Computed values

Crystal & Space group & Case & Functional & Remark & Result & experiment \\
\hline
TaNbAs4 & Cm & -3% uniaxial strain along [001] & GGA-PBEsol & without LO-TO splitting & highest Γ-point phonon frequency 301 cm-1 & - \\
hexagonal zinc monoselenide & - & under +5.4% shear between [11-20] and [1-100] & r²SCAN & - & ⟨d_NN⟩ 2.439 angstrom; shortest Se–neighbor distance in the first coordination shell 2.439 angstrom; longest Se bond length in the first coordination shell 2.471 angstrom & - \\
B2PSb & #26 & - & PET-OMat-S (machine-learned potential) & - & formation energy from the elements 0.08 eV/atom & - \\
calcium trisulfide (CaS3) & #41 & (001) plane strained biaxially by -0.75% & r²SCAN+D3(BJ)-ATM & - & ΔE vs. the undeformed cell 0.581 meV atom⁻¹; average in-plane normal stress (+ tensile, − compressive) -0.570 GPa & - \\
NbIrLi & #189 & - & PET-OMat-S (machine-learned potential) & - & frequency of the lowest Γ-point optical mode (negative values denote imaginary frequencies) -51.64 cm-1 & - \\
monoclinic nitrogen(IV) oxide & - & - & HSE06+D3 & without LO-TO splitting & highest Γ-point phonon frequency 1931 cm-1 & NO2 (Im-3): highest zone-centre phonon 1724 cm⁻¹ (Raman) \\
CsCl-type RhIn & #221 & ε_biax = +1.6% in the (110) plane, all other strains zero & PET-OMat-S (machine-learned potential) & - & ΔE vs. the undeformed cell 8.172 meV atom⁻¹; average in-plane normal stress (+ tensile, − compressive) 4.614 GPa & - \\
BeCuP & #216 & - & GGA-PBEsol & - & formation energy from the elements -0.15 eV/atom & - \\
W3B2 & #127 & - & MS1 & - & density of electronic states g(E) within roughly 0.2 eV on either side of the Fermi level 0.388 states/eV per atom & - \\
FrRbTiCl6 & #216 & - & HSE & - & bulk modulus K 9 GPa & - \\
Hf2ZrRh & #123 & -1.6% axial strain in the [110] direction & SG4 & - & calculated E_gap 0.00 eV & - \\
ZrMo3CN & Imm2 & - & MS-B86bl & - & density of electronic states g(E) within roughly 0.2 eV on either side of the Fermi level 0.491 states/eV per atom & - \\
YNi2 & #227 & - & HSEsol & - & average volume per atom 14.6 A^3/atom & volume 15.43 Å³/atom (diffraction) \\
Cd2ZnSe3 & I-4m2 & - & r²SCAN & - & Tr(κ_L)/3 at 300 K 5.572 W m⁻¹ K⁻¹; lattice contribution to the thermal conductivity normal to the c axis at 300 K 6.052 W m⁻¹ K⁻¹; mean κ_lat of the monoisotopic crystal at T = 300 K 5.701 W m⁻¹ K⁻¹ & Cd2ZnSe3 (alloy, P63mc): thermal conductivity 2.449 W/(m K) (295 K, photopyroelectric diffusivity and effusivity) \\
ordered ZnSe0.125Te0.875 & #156 & - & AM05 & - & hole eff. mass (directional harmonic avg.) 0.224 m0 & - \\
Ni2AuGa & #123 & (001) plane strained biaxially by +2.4% & HSE12s & - & frequency of the lowest Γ-point optical mode (negative values denote imaginary frequencies) 90.34 cm-1 & - \\
Y2Cu2In & #71 & - & r²SCAN & - & dimensionless electron–phonon coupling λ_el-ph 0.473; electron mean free path (EMFP) at 300 K 4.012 nm & - \\
PbCd5S6 & #146 & - & GGA-PBEsol & - & average volume per atom 26.0 A^3/atom & - \\
Sc2ZrNbGe2 & #115 & - & r²SCAN & - & ρ 5.820 g cm⁻³; ⟨d_NN⟩ 2.830 angstrom; cell length a 4.002 angstrom; c lattice constant 7.468 angstrom; average nearest-neighbor distance at the 8-coordinate Zr site 2.842 angstrom & - \\
CsRbAsBr5 & #44 & - & r²SCAN & - & formation energy from the elements -1.40 eV/atom & - \\
Rb3WO3F3 & R3 & - & DFT-LDA & - & average volume per atom 17.7 A^3/atom & - \\
Al2S2Te & #109 & - & HSE & - & average volume per atom 25.7 A^3/atom & - \\
CoCuAl2 & #67 & - & GGA-PBEsol & - & formation energy from the elements -0.42 eV/atom & - \\
YCuSnSe2S & #9 & ε_biax = +2.4% in the (100) plane, all other strains zero & GGA-PBEsol & without LO-TO splitting & highest Γ-point phonon frequency 260 cm-1 & - \\